First-principles data

* BeBr2 in Ibam: HSE cell length a 6.450 Å, length of lattice vector b 11.803 Å, c-axis length 5.561 Å [measured: a = 5.569, b = 10.405, c = 5.543 Å (diffraction, on the paper's own axes)]
* Pd(IO₃)₂ in Pbca, No. 61: SCAN volume 14.9 Å3/atom [measured: volume 14.76 Å³/atom (293 K, diffraction)]
* NbNi₃ intermetallic in Pmmn, No. 59: r2SCAN+D4 cell length a 4.206 Å, length of lattice vector b 5.051 Å, c-axis length 4.502 Å [measured: a = 4.26, b = 5.116, c = 4.565 Å (diffraction, on the paper's own axes)]
* fcc Ni: vdW-DF2 B_0 156 GPa [measured: bulk modulus 186 GPa (300 K)]
* cubic Na₂S: optB86b-vdW calculated E_g (direct) 2.50 eV
* UB₂ (uranium boride) in P6/mmm, No. 191: GGA-PBEsol spin moment per U atom 0.00 Bohr magnetons
* IrGe (iridium germanide) in Pnma, No. 62: r2SCAN+D3 formation energy from the elements -0.35 eV per atom [measured: formation enthalpy -66.2 kJ/mol, or -0.343 eV per atom (by direct synthesis calorimetry)]
* B1 BaSe: BLYP rigidity modulus μ of the isotropic aggregate 20.2 GPa, polycrystalline Young's modulus E 50.1 GPa, aggregate Poisson's ratio 0.242, elastic stiffness coefficient c11 69.2 GPa, elastic stiffness coefficient c12 14.0 GPa, elastic stiffness coefficient c13 14.0 GPa
* CoTiO3 in R-3: r2SCAN+D4 (remark: with HSE06's ε∞) highest Γ-point phonon frequency including LO-TO splitting 781 cm⁻¹
* Pt₂B (platinum boride) in P6₃/mmc, No. 194: PBE+D3 formation energy from the elements -0.17 eV per atom
* full-Heusler Co₂FeGe: r2SCAN+D3 cell length a 5.678 Å [measured: a = 5.743 Å (powder X-ray diffraction)]
* L12 ScPt₃ in Pm3̄m, No. 221: GGA-PBE formation energy from the elements -1.05 eV per atom [measured: formation enthalpy -380 kJ/mol]
* scheelite LiGdF₄: HSE06+D3 ε_s 7.9
* Cu2Sb in P4/nmm: r2SCAN-L volume 16.5 Å3/atom [measured: volume 16.28 Å³/atom (diffraction)]
* LaNi12B6 in Cmc21: r2SCAN+D4 cell length a 9.509 Å, length of lattice vector b 7.328 Å, c-axis length 10.964 Å [measured: a = 9.598, b = 7.414, c = 11.075 Å (diffraction, on the paper's own axes)]
* rutile-type CrO₂: PBE+D3 longitudinal sound speed 9.02 km s⁻¹, transverse sound speed c_T 4.89 km s⁻¹, Θ_D 753 K
* cubic KTaO₃: AM05 cell length a 3.990 Å [measured: a = 3.989 Å (perovskite, cubic, 298 K)]
* brownmillerite-type Ca₂Fe₂O₅: optB86b-vdW (remark: in its own antiferromagnetic order) net spin moment 0.00 Bohr magnetons per atom
* rock-salt HfC in Fm3̄m, No. 225: optB88-vdW volume 12.6 Å3/atom
* Ca₃Cr₂Si₃O₁₂ in Ia3̄d, No. 230: r2SCAN+D3 elastic stiffness coefficient c33 318 GPa, elastic stiffness coefficient c44 87.3 GPa, elastic stiffness coefficient c66 87.3 GPa [measured: C44 84 GPa (uvarovite, garnet, single crystal, 298 K)]
* Ba₃Ta₂Se₉ (barium tantalum selenide) in P2₁/c, No. 14: optB86b-vdW formation energy from the elements -1.33 eV per atom
* Rb₃Ti₃O(PO₄)₃(P₂O₇) in Pca2₁, No. 29: MS2 cell length a 18.355 Å, length of lattice vector b 6.314 Å, c-axis length 14.838 Å [measured: a = 18.297, b = 6.304, c = 14.794 Å (orthorhombic, single crystal, 296.15 K, single-crystal XRD, on the paper's own axes)]
* Na₂O₂ (sodium oxide) in P6̄2m, No. 189: HSE calculated E_g (direct) 4.44 eV
* Ta3N5 in Cmcm: revPBE+D3 (remark: the highest of several in any direction) ν_LO(Γ) 947 cm⁻¹